Calculated properties

## Cu4Ge2Te5Se (space group P1)
PBEsol results
ΔHf: -0.1 eV/atom

## WV2Si2 (space group P4/mbm)
TM results
remark: doubtful: it includes the strain energy of another functional's geometry
ΔHf: -0.5 eV/atom

## TaFr2OCl5 (space group I4mm)
r²SCAN results
ΔHf: -2.2 eV/atom

## Bi2Zn2Ca (space group P-3m1)
SevenNet-l3i5 (machine-learned potential) results
ΔHf: -0.3 eV/atom

## NiIrBaAs2 (space group I-4m2)
r2SCAN-L results
remark: doubtful: it includes the strain energy of another functional's geometry
ΔHf: -0.7 eV/atom

## ordered Ti3Mo1.5W0.5Rh (space group I4mm)
MS2 results
remark: doubtful: it includes the strain energy of another functional's geometry
ΔHf: -0.3 eV/atom

## Sn2PbCs2Te4 (space group C2/m)
PBEsol results
ΔHf: -0.6 eV/atom

## ordered In0.2Ga0.8P0.2As0.8 (space group Imm2)
r²SCAN results
ΔHf: -0.4 eV/atom

## Ni3Sc2Si (space group P63/mmc)
TM results
remark: doubtful: it includes the strain energy of another functional's geometry
ΔHf: -0.8 eV/atom

## ZrRb2BrCl5 (space group I4mm)
r²SCAN results
ΔHf: -2.2 eV/atom

## CrB2 (space group R-3m)
PBEsol results
ΔHf: -0.5 eV/atom
observed: CrB2 (P6/mmm): formation enthalpy -119 kJ/mol, or -0.412 eV per atom (at 298 K, by solute-solvent drop calorimetry)

## Au8Pd3 (space group C2/m)
PET-MAD-S 1.6 (machine-learned potential) results
ΔHf: -0.1 eV/atom